We ran r2SCAN on BLiO2 (#36) (remark: without LO-TO splitting) and found that its maximum zone-center phonon frequency (no LO-TO splitting) is 1495 cm-1.
When B2TaW2 (#127) is calculated with r2SCAN, the formation energy per atom is -0.4 eV atom⁻¹.
When CoCr2N3 (#156) is calculated with r2SCAN, the net magnetic moment μ is 0.0 μ_B/atom.
We ran r2SCAN on LiO3RbTi (#63) and found that its electron density-of-states effective mass is 2.90 m_e, its smallest principal value of the conduction-band effective mass tensor is 1.17 m_e, its heaviest principal electron mass is 16.92 m_e, its splitting between the lowest and next conduction bands at the conduction band minimum is 0.94 eV, its valence-band DOS effective mass is 5.99 m_e and its smallest principal effective mass of holes is 0.95 m_e.
When Th3In5 (Cmcm) is calculated with r2SCAN, the cell volume per atom is 28 Å3/atom.
When La3Pb (#221) is calculated with r2SCAN, the calculated density is 7.88 g/cm³, the decomposition energy ΔE_d (compound minus competing phases) is 9 meV atom⁻¹, the E_coh per atom is 4.14 eV atom⁻¹ and the density of states at the Fermi energy is 1.10 per eV per atom.
Experiment gives HoZn2 (Imma) a volume of 19.98 Å³/atom (diffraction). We ran PBEsol, at 300 K with vibrations on HoZn2 (#74) and found that its atomic volume at 300 K with phonon contributions (PBEsol) is 19.03 Å3/atom.
We ran r²SCAN+rVV10 on BaBi2Tl2 (#194) and found that its net magnetic moment μ is 0.0 μ_B/atom.